- Ca9In3O2 (P-3m1, trigonal), point defect Ge_In (site 2 of 2), 1 of 6 replaced: vdW-DF2 D(E) averaged from about 0.4 eV below to about 0.4 eV above EF 0.653 states/eV per atom
- beta-ZnMoO4, (110)-oriented surface, 3.6 Å thick layer: HISS ionization potential (IP) 9.41 eV
- Ba2Pt3PdGa4 (C222), Sn substituting for Ga (site 3 of 3), 1 in 12: PET-OMAD-S (machine-learned potential) substitution energy E_sub -0.05 eV
- SrZnO2 (R-3m, rhombohedral), (11-20)-oriented surface, 7.6 Å thick layer: MACE-MPA-0+D3(BJ) (machine-learned potential) surface energy per unit area 0.78 J/m^2
- K2HgSeTe (P21/m, monoclinic): HSE06 lattice constant a 8.516 Å, cell length b 4.566 Å, c lattice constant 10.42 Å
- V3Se2 (I4/mmm): rev-vdW-DF2 (remark: doubtful: it relaxed to a cell whose proportions differ from the given one's by over 8%) D(E) averaged from about 0.4 eV below to about 0.4 eV above EF 0.766 states/eV per atom
- ScSeS (C2/m, monoclinic), (001)-oriented surface, 10.1 Å thick layer: r2SCAN EA 4.13 eV
- TaPt3Se8 (P-3m1, trigonal), point defect S_Se (site 2 of 4), 1 of 24 replaced: HISS D(E) averaged from about 0.4 eV below to about 0.4 eV above EF 0.146 states/eV per atom
- CdZn7Se2Te6 (Pmm2, orthorhombic), neutral point defect v_Zn (site 2 of 5), 32 atoms per supercell, pure elements as reference: PBEsol defect formation enthalpy ΔHf 2.12 eV
- PdPt3Si8 (C2/m, monoclinic): MACE-MPA-0 (machine-learned potential) volume 16.3 A^3/atom
- Ba2ZnS3 (Pnma, orthorhombic): GW (G0W0@r2SCAN) computed largest energy gap near the Fermi level 3.177 eV, computed E_gap (HOMO-LUMO) 3.177 eV [experiment: band gap = 3.18 eV (powder, optical absorption spectrum)]
- Sc3Se2S2 (C2/m): rev-vdW-DF2 computed band-gap energy 0.00 eV
- La3NTeSe (P21/m, monoclinic), (110)-oriented surface, 11.4 Å thick layer: PBEsol D(E) averaged from about 0.2 eV below to about 0.2 eV above EF 0.580 states/eV per atom
- Au3In2Bi (Cmcm, orthorhombic): PBEsol volume 23.0 A^3/atom
- Ag4Zn2Ga5 (C2/m, monoclinic), (001)-oriented surface, 18.9 Å thick layer: r2SCAN surface energy per unit area 0.92 J/m^2
- TiCoPtGa (I-4m2, tetragonal): r2SCAN volume 13.5 A^3/atom
- Ti3GaC (C2/m): PBEsol volume 13.9 A^3/atom
- Hf2Ni2Ga (P4/mbm, tetragonal), (101)-oriented surface, 11.8 Å thick layer: r2SCAN-L E_vac − EF 3.57 eV
- Cs2MoBr6 (Fm-3m, cubic), point defect Al_Mo, 1 of 4 replaced: PBEsol+DMFT largest persistent d-electron local moment in the paramagnet 1.644 Bohr magnetons, highest instantaneous on-site magnetic moment of the d electrons 2.178 Bohr magnetons
- Y2CF2 (P-3m1, trigonal), (11-20)-oriented surface, 10.9 Å thick layer: WC computed lowest direct bandgap 1.371 eV
- Ti2InN MAX phase: PBEsol D(E) averaged from about 0.4 eV below to about 0.4 eV above EF 0.529 states/eV per atom
- Ni6InSb (P-6m2, hexagonal), neutral point defect v_Ni (site 2 of 2), 24 atoms per supercell, pure elements as reference: PBEsol defect formation enthalpy ΔHf 0.80 eV
- RhNi4 (I4/m), (110) surface, 7.9 Å film: LDA computed band-gap energy 0.00 eV
- AgGa2AsSeS (C2221, orthorhombic): PET-OMat-S (machine-learned potential) bulk modulus 55 GPa
- NaCuF3 (Pnma, orthorhombic), (100)-oriented surface, 11.1 Å thick layer: r2SCAN+D3(BJ) ionization potential (IP) 6.71 eV
- Hf2MoPt (Fm-3m, cubic), point defect Zr_Hf, 12.5% Zr substitution: revTPSS D(E) averaged from about 0.4 eV below to about 0.4 eV above EF 0.433 states/eV per atom
- Zn2In2S5 (R3m, rhombohedral), free-standing 2D crystal, number of layers: 1: r2SCAN+SOC (remark: doubtful: it includes the strain energy of another functional's geometry) formation energy per atom -0.75 eV/atom
- IrF4 (Fdd2, orthorhombic): r2SCAN computed band-gap energy 0.36 eV
- Y2SSe2 (Immm, orthorhombic), (010)-oriented surface, 8.4 Å thick layer: LDA ionization potential (IP) 5.60 eV
- Sr2CdSb2 (Cmc21, orthorhombic), (100)-oriented surface, 7.1 Å thick layer: HSE06 surface energy per unit area 0.74 J/m^2
- SrSnS2 (Pmn21), (010) surface, 11.8 Å film: r2SCAN EA 1.89 eV
- Ag4CuZn5 (P4/mmm), (110) surface, 4.2 Å film: r2SCAN+SOC (remark: doubtful: it includes the strain energy of another functional's geometry) surface energy per unit area 1.01 J/m^2